Computed values

## rhombohedral ordered CdSe₀.₅Te₀.₅ (R3m, rhombohedral), I atom occupying a Te lattice site, biaxially strained by -1.2% in the (0001) plane ({111} in cubic notation), substituted fraction 1/7
GGA-PBE results
calculated maximum bandgap in the neighbourhood of the Fermi energy: 0.217 eV
calculated E_gap (HOMO-LUMO): 0.000 eV

## Ba2SrTi3O9 (Pm)
optB88-vdW results
calculated maximum bandgap in the neighbourhood of the Fermi energy: 2.156 eV
calculated E_gap (HOMO-LUMO): 2.156 eV

## trigonal In₃Ga₂AlP₆ (P3m1, trigonal), neutral Al-on-In antisite (site 3 of 3), simulation box of 36 atoms
GGA-PBE results
calculated maximum bandgap in the neighbourhood of the Fermi energy: 0.797 eV
calculated E_gap (HOMO-LUMO): 0.797 eV

## orthorhombic ordered Mg₀.₈Zn₀.₂O (Immm, orthorhombic), Cl atom occupying an O lattice site (site 1 of 3), 1 of 25 replaced
r²SCAN results
calculated maximum bandgap in the neighbourhood of the Fermi energy: 3.806 eV
calculated E_gap (HOMO-LUMO): 0.000 eV

## tetragonal Sc₂InN₃ (I4/mmm, tetragonal)
PBE0 results
calculated maximum bandgap in the neighbourhood of the Fermi energy: 2.337 eV
calculated E_gap (HOMO-LUMO): 2.337 eV

## tetragonal ZrO₂ (P4₂/nmc, tetragonal)
LDA results
calculated maximum bandgap in the neighbourhood of the Fermi energy: 3.953 eV
calculated E_gap (HOMO-LUMO): 3.953 eV
measured: band gap = 5.8 eV (tetragonal)

## NaCl-type SrTe
GGA-PBEsol results
calculated maximum bandgap in the neighbourhood of the Fermi energy: 1.673 eV
calculated E_gap (HOMO-LUMO): 1.673 eV
measured: smallest direct gap = 3.6 eV (optical spectroscopy)

## orthorhombic ordered Ga₀.₅Al₀.₅N (Pmn2₁, orthorhombic), Cd atom occupying a Ga lattice site, 1 of 8 replaced
RPBE+D3 results
calculated maximum bandgap in the neighbourhood of the Fermi energy: 2.625 eV
calculated E_gap (HOMO-LUMO): 0.000 eV

## tetragonal Ba₂Zr₂N₃F₃ (P4̄m2, tetragonal)
HSE06@PBE results
calculated maximum bandgap in the neighbourhood of the Fermi energy: 3.158 eV
calculated E_gap (HOMO-LUMO): 3.158 eV

## SnGe3SSe3 (Pm)
rVV10 results
calculated maximum bandgap in the neighbourhood of the Fermi energy: 0.854 eV
calculated E_gap (HOMO-LUMO): 0.854 eV

## triclinic ordered In₀.₆Al₀.₄P₀.₈Sb₀.₂ (P1, triclinic), neutral In-site vacancy (next to 4 P), simulation box of 30 atoms
r²SCANh results
calculated maximum bandgap in the neighbourhood of the Fermi energy: 0.962 eV
net spin magnetic moment per cell: 1 μB
maximum site-projected spin moment: 0.173 μB

## hexagonal Pb₆SiO₈ (P6₃mc, hexagonal), neutral Si-on-Pb antisite (site 1 of 2), simulation box of 30 atoms
r²SCAN results
calculated maximum bandgap in the neighbourhood of the Fermi energy: 1.716 eV
calculated E_gap (HOMO-LUMO): 1.716 eV

## rutile MnF₂, Ni atom occupying a Mn lattice site, 1 of 8 replaced
HSE results
calculated maximum bandgap in the neighbourhood of the Fermi energy: 4.813 eV
calculated E_gap (HOMO-LUMO): 4.813 eV
net spin magnetic moment per cell: 3 μB
maximum site-projected spin moment: 4.632 μB
measured: undoped MnF2 (rutile, P42/mnm): band gap = 9.0 eV

## Se3S (P31)
GGA-PBEsol results
calculated maximum bandgap in the neighbourhood of the Fermi energy: 1.007 eV
calculated E_gap (HOMO-LUMO): 1.007 eV

## orthorhombic SiC (Cmc2₁, orthorhombic), at a (112̄0) biaxial strain of +2%
HSE results
calculated maximum bandgap in the neighbourhood of the Fermi energy: 2.954 eV
calculated E_gap (HOMO-LUMO): 2.954 eV
measured: unstrained SiC (α (hexagonal), P63mc): band gap = 2.9 eV

## trigonal CdZn₂S₃ (P3m1, trigonal), Al atom occupying a Cd lattice site, 1 of 4 replaced
r²SCAN results
calculated maximum bandgap in the neighbourhood of the Fermi energy: 2.237 eV
calculated E_gap (HOMO-LUMO): 0.000 eV

## trigonal MgCdZnS₃ (P3m1, trigonal)
GGA-PBE results
calculated maximum bandgap in the neighbourhood of the Fermi energy: 0.813 eV
calculated E_gap (HOMO-LUMO): 0.813 eV

## H2Cd2O2BrCl (P3m1), S substituting for Br, 25% S
HSE results
calculated maximum bandgap in the neighbourhood of the Fermi energy: 1.904 eV
calculated E_gap (HOMO-LUMO): 0.000 eV

## 2H-MoSe₂, Nb atom occupying a Mo lattice site, +3% equibiaxial strain parallel to (0001), Nb doping level 12.5%
PBE+D3(BJ) results
remark: doubtful
calculated maximum bandgap in the neighbourhood of the Fermi energy: 0.383 eV
measured: undoped MoSe2 (2H, P63/mmc): band gap = 1.1 eV (indirect)

## rhombohedral Cd₅ZnSe₆ (R3, rhombohedral)
AM05 results
calculated maximum bandgap in the neighbourhood of the Fermi energy: 0.577 eV
calculated E_gap (HOMO-LUMO): 0.577 eV

## In2AlAs3 (I-4m2)
r²SCAN+rVV10 results
calculated maximum bandgap in the neighbourhood of the Fermi energy: 0.758 eV
calculated E_gap (HOMO-LUMO): 0.758 eV

## orthorhombic ordered Si₀.₅Ge₀.₂₅Sn₀.₂₅ (Pmm2, orthorhombic)
mBJ results
calculated maximum bandgap in the neighbourhood of the Fermi energy: 0.579 eV
calculated E_gap (HOMO-LUMO): 0.579 eV

## ε-MoO₃, N atom occupying an O lattice site (site 2 of 3), 1 of 24 replaced
HSE06@PBE results
calculated maximum bandgap in the neighbourhood of the Fermi energy: 2.509 eV
calculated E_gap (HOMO-LUMO): 2.509 eV
net spin magnetic moment per cell: 1 μB
maximum site-projected spin moment: 0.267 μB
measured: undoped MoO3 (α, orthorhombic): band gap = 3.0 eV (bulk, approximate value)

## monoclinic ordered AlSe₀.₇₅S₀.₂₅ (Cm, monoclinic), neutral S self-interstitial, simulation box of 32 atoms
PBE0@PBE results
calculated maximum bandgap in the neighbourhood of the Fermi energy: 2.687 eV
calculated E_gap (HOMO-LUMO): 2.687 eV

## tetragonal ordered Cd₀.₂₅Hg₀.₇₅I₂ (P4̄2m, tetragonal)
HSE06@PBE results
calculated maximum bandgap in the neighbourhood of the Fermi energy: 2.211 eV
calculated E_gap (HOMO-LUMO): 2.211 eV

## rhombohedral Sr₂BN₂Br (R3̄m, rhombohedral)
GGA-PBEsol results
calculated maximum bandgap in the neighbourhood of the Fermi energy: 2.386 eV
calculated E_gap (HOMO-LUMO): 2.386 eV

## rock salt NaF, Co atom occupying a Na lattice site, 1 of 16 replaced
vdW-DF2 results
calculated maximum bandgap in the neighbourhood of the Fermi energy: 4.438 eV
calculated E_gap (HOMO-LUMO): 0.000 eV
measured: undoped NaF (Fm-3m): band gap = 11.5 eV

## trigonal ordered In₀.₅Al₀.₅Se₀.₅Te₀.₅ (P3m1, trigonal)
HSE results
calculated maximum bandgap in the neighbourhood of the Fermi energy: 1.079 eV
calculated E_gap (HOMO-LUMO): 1.079 eV

## orthorhombic ordered Hf₀.₇₅Zr₀.₂₅O₂ (Amm2, orthorhombic), neutral O-site vacancy (site 1 of 6), simulation box of 24 atoms
HSE06@PBE results
calculated maximum bandgap in the neighbourhood of the Fermi energy: 3.540 eV
calculated E_gap (HOMO-LUMO): 2.244 eV

## GaAl2P3 (P1), In substituting for Al (site 2 of 4), 1 in 8
HSE06@PBE results
calculated maximum bandgap in the neighbourhood of the Fermi energy: 2.393 eV
calculated E_gap (HOMO-LUMO): 2.393 eV

## hexagonal KCaCO₃F (P6̄m2, hexagonal), neutral Ca-site vacancy, simulation box of 28 atoms
r²SCAN results
calculated maximum bandgap in the neighbourhood of the Fermi energy: 5.624 eV
calculated E_gap (HOMO-LUMO): 0.245 eV

## rhombohedral InAlCTe (R3m, rhombohedral), neutral In-site vacancy, simulation box of 28 atoms
HSE06@PBE results
calculated maximum bandgap in the neighbourhood of the Fermi energy: 1.148 eV
calculated E_gap (HOMO-LUMO): 1.148 eV
net spin magnetic moment per cell: 3 μB
maximum site-projected spin moment: 0.234 μB